First-principles data

formula	symmetry	case	experiment	theory	result
Li2CuI3	Cmc21, no. 36	-	-	r²SCAN+rVV10	calculated band gap E_g 3.18 eV
Ca3Nb4O14	R-3m	-	-	r²SCAN	theoretical density 4.16 g cm⁻³; energy above the convex hull of competing phases 167 meV atom⁻¹; E_coh 6.27 eV atom⁻¹
CsCdIn2As3	P42/mmc	(112) surface	-	r²SCAN	surface energy per unit area 0.32 J/m2
Be3WN4	P-43m, no. 215	-	-	r²SCAN+rVV10	formation energy from the elements -1.00 eV atom⁻¹
Pb2ZrO4	P42/mbc, no. 135	-	-	r²SCAN	formation energy from the elements -2.29 eV atom⁻¹
AlGe2Se	P-3m1	neutral Se vacancy, Se-rich	-	r²SCAN+rVV10	E_form 4.23 eV
ZnGa2S4	Fd-3m, no. 227	-	-	a hybrid's calculation of manganese's light (HSE06 ΔSCF on r²SCAN+U's structure, scaled to measurement)	Mn²⁺ emission energy 2.03 eV
NiPtSi4	P4/mmm, no. 123	dilute Sb dopant	-	r²SCAN	dissolution energy of antimony 1.77 eV; dissolution energy of antimony at saturation 1.95 eV; relaxation volume of the Sb solute 14.1 Å³; ΔH_sol(saturation) − ΔH_sol(elemental reference) 0.18 eV
Fe2NiPt	I4/mmm	-	-	r²SCAN	formation energy from the elements -0.24 eV atom⁻¹
Bi6Zr9Te16	P-1	-	-	r²SCAN+rVV10	rigidity modulus 11 GPa; Young's modulus E 29 GPa
Sc4TiN4	I4/m	(001) surface	-	r²SCAN	surface energy per unit area 1.37 J/m2
Sn2SiS4	I-42d, no. 122	-	Sn2SiS4 (monoclinic, P21/c): band gap = 2.0 eV	r²SCAN+rVV10	calculated band gap E_g 1.34 eV
Ca3LaN3	P63/mmc, no. 194	(21-30) facet	-	r²SCAN	surface energy per unit area 0.91 J/m2
CoAl2O4 spinel	-	double counting: following, kelvin: 600	CoAl2O4 (Fd-3m): band gap = 3.9 eV (powder, nanostructure, diffuse reflectance)	r²SCAN+DMFT at 600 K, paramagnetic	energy gap from paramagnetic DMFT 5.9 eV; largest long-time local moment (z component, paramagnetic DMFT) 2.86 μB; maximum instantaneous local moment along a single axis (DMFT) 2.89 μB
Na2NbSbO6	R-3, no. 148	-	-	r²SCAN	formation energy from the elements -2.26 eV atom⁻¹
Ba3CaAs2F2	P-1	-	-	HSE06+D3	total magnetic moment per atom 0.00 Bohr magnetons per atom